First-principles data

| Formula | Space group | Case | Functional | Remark | low-frequency dielectric constant | experiment |
|---|---|---|---|---|---|---|
| Be3MgSe4 | P-43m | - | GGA-PBEsol | - | 8.2 | - |
| RbHS (rubidium hydrosulfide) | I4/m | - | r²SCAN | - | 7.6 | - |
| SnNaAs | P3m1 | - | GGA-PBEsol | doubtful | 18.8 | - |
| Be2RbF5 | C2 | [010], [100] shear strain component = +4.5% | GGA-PBEsol | - | 5.2 | - |
| SnAlAgS4 | I-4 | +0.8% (001) biaxial strain | r²SCAN | - | 8.4 | - |
| SrH2PbO2BrCl | Cm | [100] axis strained by +3%, remaining dimensions unchanged | GGA-PBEsol | - | 14.8 | - |
| Cs3F2Br | P-3m1 | lattice fixed to that of Cs3F2Cl | GGA-PBEsol | - | 7.9 | - |
| Hf2GeN4 | I-42d | [001] axis strained by +2.4%, remaining dimensions unchanged | GGA-PBEsol | - | 30.6 | - |
| delafossite CuYO2 | R-3m | uniaxial strain ε = -1% along [11-20] | r²SCAN | - | 10.2 | - |
| SnCaNa2Cl6 | R3 | - | GGA-PBEsol | - | 10.1 | - |
| Sr2ScAuO6 | Fm-3m | - | GGA-PBEsol | - | 32.9 | - |
| MgGeN2 | I-42d | - | r2SCAN+D3(BJ)-ATM | - | 8.7 | - |
| CdB2PbO6 | R-3 | +2.4% (10-10) biaxial strain | r²SCAN | - | 11.4 | - |
| Sr2AsCl | R-3m | +3% biaxial strain in the (0001) plane | DFT-LDA | - | 15.4 | - |
| MgBaSbF | P4/nmm | - | GGA-PBEsol | doubtful | 15.8 | - |
| ZnPbSeTe | Cc | - | GGA-PBEsol | doubtful | 29.6 | - |
| Cs2Ti2O5 (cesium dititanate) | C2/m | - | r2SCAN+D3(BJ) | - | 10.9 | - |
| Ca2BaS3 | Immm | - | GGA-PBEsol | - | 16.3 | - |
| InIrTiCa | F-43m | - | GGA-PBEsol | doubtful | 45.7 | - |
| LuBi2O4F | C2/m | - | r2SCAN+D3(BJ)-ATM | - | 47.3 | - |
| Y4CaSe7 | Cm | - | GGA-PBEsol | doubtful | 19.2 | - |
| InGaScP3 | P63mc | - | r²SCAN | doubtful | 12.5 | - |
| SrHOI | P6_3mc | at p = 3 GPa | r²SCAN | - | 6.4 | - |
| Na2PdS2 | Immm | - | r²SCAN | - | 12.9 | - |
| PbPdF6 | R-3 | +1% (0001) biaxial strain | GGA-PBEsol | - | 9.6 | - |
| Ga2S2Te | I4_1md | - | GGA-PBEsol | - | 9.6 | - |
| cubic perovskite cesium magnesium chloride | - | - | GGA-PBEsol | - | 8.6 | - |
| α-quartz germanium dioxide | P3_121 | +1.5% (0001) biaxial strain | r²SCAN | - | 5.9 | unstrained GeO2 (P42/mnm): static permittivity = 14.5 (single crystal, in the basal plane, infrared reflectance) |
| TlKRb2Br4 | P2/m | - | GGA-PBEsol | - | 7.8 | - |
| HfGe2SiO8 | I-4m2 | - | GGA-PBEsol | - | 23.2 | - |
| ZnHgCd2S4 | P3m1 | - | GGA-PBEsol | doubtful | 12.1 | - |
| SnK2Se3 | P-1 | - | r²SCAN | - | 7.9 | - |